DFT results

We ran MACE-MPA-0 (machine-learned potential) on wolframite-type ScTaO4 [P2/c] and found that its formation energy per atom is -3.37 eV per atom.

When an atomically thin sheet of boron nitride [P-6m2, no. 187] (5L) is calculated with HSE06, the theoretical band gap is 5.68 eV. In experiments on BN (P-6m2), the optical gap is 6.1 eV (film, 1 layer, 10 K, deep-UV reflectance and photoluminescence).

When a CdCuSe$_{2}$(11-20) slab [R3m, no. 160] (film thickness 4.0 Å) is calculated with PBE, the density of states N(E) averaged over approximately E$_{F}$ ± 0.2 eV is 0.825 states/eV per atom.

When magnesium substituting for copper ($\mathrm{Mg_{Cu}}$) in CaCuP [P6$_{3}$/mmc, no. 194] (1 of 8 replaced) is calculated with LDA, the density of states N(E) averaged over approximately E$_{F}$ ± 0.4 eV is 0.316 states/eV per atom.

We ran PBEsol on a film with its surfaces parallel to the (110) planes of iron rhodium (approx. thickness 8 Å, Ti instead of the outermost Fe) and found that its E$_{vac}$ − E$_{F}$ is 4.57 eV.

When MnNiS2 [R-3m] is calculated with LDA (remark: doubtful), the density of states N(E) averaged over approximately E$_{F}$ ± 0.2 eV is 0.595 states/eV per atom.

When alpha-strontium disilicide is calculated with revPBE (remark: doubtful: it includes the strain energy of another functional's geometry), the formation energy per atom is -0.33 eV per atom. In experiments on SrSi2 (I41/amd), the formation enthalpy is -120.9 kJ/mol (298 K, Knudsen effusion mass spectrometry and weight loss).

When a neutral tellurium vacancy defect ($\mathrm{Vac_{Te}}$) (site 3 of 4) in GeSc$_{4}$Te$_{7}$ [P-3m1, no. 164] (calculated in a cell of 36 atoms) is calculated with PBE (remark: doubtful: the moment doesn't fit the electron count, so bands are partly filled on this k-mesh), the total spin magnetic moment of the cell is 0.674 Bohr magnetons and the maximum atom-resolved spin moment is 0.082 Bohr magnetons.

When C$_{3}$Hf$_{2}$Ti [Cmmm, no. 65] is calculated with PET-MAD-S 1.6 (machine-learned potential) (remark: without LO-TO splitting), the highest phonon wavenumber at q = 0 (without LO–TO splitting) is 656 cm-1.

We ran PBEsol on ordered Mg$_{0.1}$Cd$_{0.1}$Zn$_{0.8}$Se [Pm, no. 6] and found that its formation energy per atom is -0.69 eV per atom.

We ran PBE+D3(BJ) on a sheet of Bi4SeTe5 [Pm] (1 layer) (remark: doubtful) and found that its electron affinity (EA) is 4.52 eV.

When SeTeZr [P-3m1, no. 164] is calculated with LDA (VWN), the density of states N(E) averaged over approximately E$_{F}$ ± 0.2 eV is 0.270 states/eV per atom.

When Si7Ge [Cm] is calculated with GFN1-xTB (tight binding), the volume is 22.3 Å3/atom.

We ran r2SCAN+D3(BJ) on an atomically thin sheet of PtS$_{8}$SnZr$_{2}$ [C2/m, no. 12] (1 ML) and found that its valence band maximum below the vacuum level is 6.68 eV.

When AlCN$_{3}$NbTa$_{2}$ [Pmm2, no. 25] is calculated with PBE, the theoretical band gap is 0.00 eV.

When a neutral N vacancy (site 6 of 6) in Sc8InGaAl2N12 [P-1] (24-atom cell, from the pure elements) is calculated with PBE, the formation energy E$_{f}$ is 3.95 eV.

When Li$_{2}$NaTe$_{3}$Tl [P4/mmm, no. 123] is calculated with PBE, the volume is 32.8 Å3/atom.

When a scandium oxide(0001) slab [R-3c, no. 167] (film thickness 9.6 Å) is calculated with PBEsol, the valence band maximum below the vacuum level is 8.06 eV.

We ran PET-OMAD-S+D3(BJ) (machine-learned potential) on a rock-salt strontium sulfide(1 1 0) slab [Fm-3m, no. 225] (film thickness 6.4 Å) and found that its surface formation energy is 1.21 J/m².

We ran PBE on ordered MnSi$_{0.5}$Ge$_{0.5}$ [P2$_{1}$, no. 4] and found that its volume is 12.2 Å3/atom.

When an ordered HgS$_{0.5}$Se$_{0.5}$(11-20) slab [P3m1, no. 156] (film thickness 8.5 Å) is calculated with PBEsol, the theoretical band gap is 0.84 eV.

When a NZr$_{2}$(0 0 1) slab [P4$_{2}$/mnm, no. 136] (film thickness 4.9 Å) is calculated with LDA (remark: doubtful: it includes the strain energy of another functional's geometry), the surface formation energy is 2.49 J/m².

We ran PBE on the (001) surface of orthorhombic PtSi [Pnma] (12.0 Å film) and found that its density of states N(E) averaged over approximately E$_{F}$ ± 0.2 eV is 0.329 states/eV per atom.

When a NiPt$_{2}$(0001) slab [P-3m1, no. 164] (film thickness 19.4 Å) is calculated with WC, the theoretical band gap is 0.00 eV.

When AlInO$_{3}$ [R3c, no. 161] is calculated with PBE, the G$_{Hill}$ is 94.38 GPa, the modulus of elasticity (Hill average) is 238.4 GPa, the elastic constant C$_{11}$ is 351.5 GPa, the elastic constant C$_{12}$ is 142.8 GPa, the elastic constant C$_{13}$ is 81.35 GPa and the elastic constant C$_{33}$ is 239.5 GPa.

When La2SOTe [I-4m2] is calculated with PBEsol, the mean electronic dielectric constant ε$_{∞}$ is 8.269 and the direction-averaged n(0) is 2.876.

We ran PBE on carbon substituting for nitrogen ($\mathrm{C_{N}}$) (next to 2 Hf and 4 Ti) in ordered Hf$_{0.5}$Ti$_{0.5}$N [P4/mmm, no. 123] (25% C substitution) and found that its density of states N(E) averaged over approximately E$_{F}$ ± 0.4 eV is 0.350 states/eV per atom.

When a neutral oxygen vacancy defect ($\mathrm{Vac_{O}}$) (site 3 of 5) in coesite (silica) (in the oxygen-rich limit, using a cell of 24 atoms) is calculated with LAK (remark: doubtful: it includes the strain energy of another functional's geometry), the formation energy E$_{f}$ is 6.50 eV.

When magnesium tantalate [Amm2, no. 38] is calculated with PBEsol, the formation energy per atom is -2.73 eV per atom.

When a neutral Sc vacancy in Y3ScCu4 [Im-3m] (32-atom cell, from the pure elements) is calculated with r2SCAN, the formation energy E$_{f}$ is 1.99 eV.

When the (001) surface of WAl12 [Im-3] (3.8 Å film) is calculated with PBEsol, the E$_{vac}$ − E$_{F}$ is 4.21 eV.

We ran PBE on manganese substituting for titanium ($\mathrm{Mn_{Ti}}$) in GeNbSiTi [Cm, no. 8] (1 of 8 replaced) and found that its density of states N(E) averaged over approximately E$_{F}$ ± 0.4 eV is 0.517 states/eV per atom, its spin polarization around the Fermi energy is 2.25 %, its total spin magnetic moment of the cell is 2.982 Bohr magnetons and its maximum atom-resolved spin moment is 2.769 Bohr magnetons.